DFT results

Crystal & Symmetry & Case & Theory & Calculated smallest direct gap [eV] & experiment \\
\hline
YScIn$_{2}$N$_{4}$ & R$\bar{3}$m & +1.6% uniaxial strain along [0001] & HSE06 & 2.980 & - \\
CaSnO$_{2}$S & P4mm & - & WC & 0.605 & - \\
scheelite-type lutetium orthovanadate & I4$_{1}$/a & +2.4% biaxial strain in the (110) plane & TPSSh & 3.463 & unstrained LuVO4 (I41/amd): band gap = 3.87 eV (luminescence excitation spectra) \\
SnPt4S3Se7 & P3m1 & - & HSE06 & 1.136 & - \\